Calculated properties

When C49 ZrSi₂ is calculated with OFR2, the volume is 17 Å³ per atom. In experiments on it, the volume is 16.71 Å³/atom (diffraction).
We ran r2SCAN+D4 on Sc₅Pb₃ (P6₃/mcm, no. 193) and found that its volume is 24 Å³ per atom. When it is measured, the volume is 23.90 Å³/atom (diffraction).
We ran revPBE on Th₂S₃ (Pnma, no. 62) and found that its volume is 24 Å³ per atom. As measured, it has a volume of 23.61 Å³/atom (diffraction).
When KInS₂ (C2/c, no. 15) is calculated with DFT-r2SCAN, the volume is 28 Å³ per atom. As measured, it has a volume of 27.91 Å³/atom (diffraction).
When La2S3 (Pnma) is calculated with rVV10, the volume is 26 Å³ per atom. Experimentally, it has a volume of 25.78 Å³/atom (diffraction).
We ran MS2 on BSb (F-43m) and found that its volume is 18 Å³ per atom.
When Sr(N₃)₂ (Fddd, no. 70) is calculated with BLYP, the volume is 16 Å³ per atom.
We ran r2SCANh on X2-Y₂SiO₅ (C2/c, no. 15) and found that its volume is 13 Å³ per atom. In experiments on it, the volume is 13.32 Å³/atom (diffraction).